Calculated properties

DFT-PBEsol run on TaWGeSi3 [Amm2] finished: formation energy = -0.38 eV/atom
MACE-MPA-0 (machine-learned potential) run on TiTa3NbC5 [R3m] finished: formation energy = -0.70 eV/atom
PBE+D3(BJ) run on In3Se2S [Cm], sheet, 1 layer finished: formation energy = -0.45 eV/atom
PET-OMAD-S (machine-learned potential) run on TaSn2S5Se [Cm] (remark: doubtful: it includes the strain energy of another functional's geometry) finished: formation energy = -0.60 eV/atom
PET-OMat-S (machine-learned potential) run on CsRbSnI6 [F-43m] finished: formation energy = -1.03 eV/atom
PET-OMat-S (machine-learned potential) run on ordered Ta0.5Nb0.5P2 [Cm] finished: formation energy = -0.63 eV/atom
DFT-PBE run on Li2AgNbS4 [P-42m] finished: formation energy = -0.94 eV/atom
PET-MAD-S 1.6+D3(BJ) (machine-learned potential) run on α-magnesium chloride [R-3m] finished: formation energy = -2.23 eV/atom [measured: formation enthalpy -641.7 kJ/mol (298 K, reviewed thermochemical data)]
DFT (LDA) run on PdCoO2 delafossite (remark: doubtful: it includes the strain energy of another functional's geometry) finished: formation energy = -1.19 eV/atom
DFT (LDA) run on Sr2Pb2Bi2AsCl3 [Cm] finished: formation energy = -1.25 eV/atom
DFT-PBE run on Hf3Se5S, nanosheet finished: formation energy = -1.39 eV/atom
MACE-MPA-0 (machine-learned potential) run on ordered Sn0.5Ge0.2Si0.3 [R3m] finished: formation energy = 0.13 eV/atom
PET-MAD-S 1.6 (machine-learned potential) run on Pb2SnS2Te [P3m1] finished: formation energy = -0.54 eV/atom
PET-OMAD-S (machine-learned potential) run on TiGeSi [F222] finished: formation energy = -0.58 eV/atom
rVV10 run on tungsten disulfide [P6_3/mmc] (remark: doubtful: it includes the strain energy of another functional's geometry) finished: formation energy = -0.88 eV/atom [measured: formation enthalpy -259.4 kJ/mol, or -0.8962 eV/atom (hexagonal, 298 K)]
SevenNet-0 (machine-learned potential) run on ordered Zr0.5Ti0.5O2 [I-4m2] finished: formation energy = -3.19 eV/atom [measured: ZrTiO4 (Pbcn): formation enthalpy -2024.1 kJ/mol (298 K)]
PET-MAD-S 1.6 (machine-learned potential) run on Rb2CdI3Cl [Immm] finished: formation energy = -1.54 eV/atom
DFT-PBEsol run on SiGe3N4O2 [P1] finished: formation energy = -0.90 eV/atom
PET-OMat-S (machine-learned potential) run on ordered Al0.625In0.375N [Cm] finished: formation energy = -0.85 eV/atom
MACE-MPA-0 (machine-learned potential) run on Tl6Al4Ga2S3Se9 [Cm] (remark: doubtful: it includes the strain energy of another functional's geometry) finished: formation energy = -0.36 eV/atom
DFT (LDA) run on In6Ga2Se5S3 [P3m1] (remark: doubtful: it includes the strain energy of another functional's geometry) finished: formation energy = -0.56 eV/atom
DFT-PBE run on Fe3Mo [Fm-3m] finished: formation energy = 0.06 eV/atom
DFT (LDA) run on ordered GaTe0.5Se0.5 [P6_3mc], nanosheet, 1 layer finished: formation energy = -0.39 eV/atom
SevenNet-0 (machine-learned potential) run on Bi3SbSn4O14 [R-3m] finished: formation energy = -1.50 eV/atom